Computed values

We ran DFT-PBEsol on CuAg (P-6m2) and found that its computed band gap is 0.00 eV.
We ran DFT (LDA) on rock-salt TaC (Fm-3m) (sheared by +1.5% between the [001] and [110] axes) and found that its density of states within about 0.2 eV of the Fermi level is 0.309 states/eV per atom, its mean Fermi velocity is 9.516 10⁵ m/s, its Drude plasma energy (mean over directions) is 8.333 eV, its resistivity times mean free path, ρλ (mean over directions) is 6.880 10⁻¹⁶ Ω m², its energy relative to the unstrained cell is 1.509 meV/atom and its shear stress is 3.001 GPa. Experimentally, unstrained TaC (Fm-3m) has a plasma energy of 7.9 eV (fit to optical phase data).
When Hf4CO (P2/m) is calculated with DFT-PBEsol, the volume is 15.5 Å³/atom.
When HgGeF6 (R-3) is calculated with DFT-HSE06, the volume is 14.7 Å³/atom.
We ran HISS on orthorhombic SrCaCuGa (Amm2) (constrained to the SrCaPdGa lattice) and found that its computed band gap is 0.00 eV.
We ran HSEsol+SOC on trigonal SrMgAu2Sn2 (P-3m1) and found that its computed band gap is 0.00 eV.
When TiSi2-type RuAl2 ((100) in-plane biaxial strain of +0.5%) is calculated with rev-vdW-DF2 (remark: doubtful: the gap is so narrow that the bands may be crossed or inverted), the computed band gap is 0.08 eV. When unstrained RuAl2 (Fddd) is measured, the band gap is 0.3 eV (polycrystal, 95% dense, Arrhenius fit of resistivity above 500 K).
We ran HSE06+D3(BJ) on monoclinic InAlGa2TeSe3 (Cm) ((100) in-plane biaxial strain of -0.8%) and found that its computed smallest direct gap is 1.606 eV, its energy relative to the unstrained cell is 1.101 meV/atom and its mean in-plane stress, positive in tension is -0.851 GPa.
When monoclinic Ca2Mg2PAsI2 (P2/m) is calculated with DFT (LDA), the formation energy is -1.26 eV/atom.
We ran rev-vdW-DF2 on tetragonal TiNbMn2 (P4/mmm) and found that its computed band gap is 0.00 eV.
When tetragonal SrHg3Ga (I4mm) is calculated with DFT-HSE06, the volume is 25.7 Å³/atom.
We ran PET-OMat-S (machine-learned potential) on AuInBi (P63mc) (remark: without LO-TO splitting) and found that its highest zone-center phonon is 116 cm-1.